DFT-PBEsol predicts that the Sc-Au-Zn-Ga compound ScAu2Zn2Ga (P-3m1, #164) has a cell volume per atom of 16.6 A^3/atom.
DFT-r2SCAN gives the scandium molybdenum oxide Sc2MoO6 (I-42m, #121) a cell volume per atom of 12.2 A^3/atom.
DFT-PBEsol predicts that the hafnium selenide HfSe (I41md, #109) has a cell volume per atom of 18.8 A^3/atom.
rigid-ion Morse (force field) predicts that rutile germanium dioxide (P42/mnm, #136) has a cell volume per atom of 9.4 A^3/atom. In the lab, it shows a volume of 9.26 Å³/atom (diffraction).
r²SCAN+D3(BJ) predicts that the niobium sulfide Nb7S12 (C2/m, #12) has a cell volume per atom of 18.5 A^3/atom.
DFT-HSE06 predicts that ZnGaNO (Pmc21, #26) has a cell volume per atom of 11.7 A^3/atom.
PET-OMat-S (machine-learned potential) predicts that the Ta-Pt-Al-In compound Ta2Pt2AlIn (P-4m2, #115) has a cell volume per atom of 19.5 A^3/atom.
PET-OMat-S (machine-learned potential) gives the Zr-V-Ga compound ZrV2Ga4 (I4/mmm, #139) a cell volume per atom of 15.7 A^3/atom.
vdW-DF2 gives the La-Pd-Al compound LaPd4Al2 (I4/mmm, #139) a cell volume per atom of 19.2 A^3/atom.
DFT (LDA) gives Ba3SrTa2O9 (P-3m1) a cell volume per atom of 14.8 A^3/atom. When Ba3SrTa2O9 (P63/mmc) is measured, the volume is 16.34 Å³/atom (diffraction).
optB88-vdW gives SrPd2As2P2 (Immm, #71) a cell volume per atom of 21.9 A^3/atom.
DFT-HSE06 gives the La-Co-Ir compound La2CoIr3 (R-3m, #166) a cell volume per atom of 18.0 A^3/atom.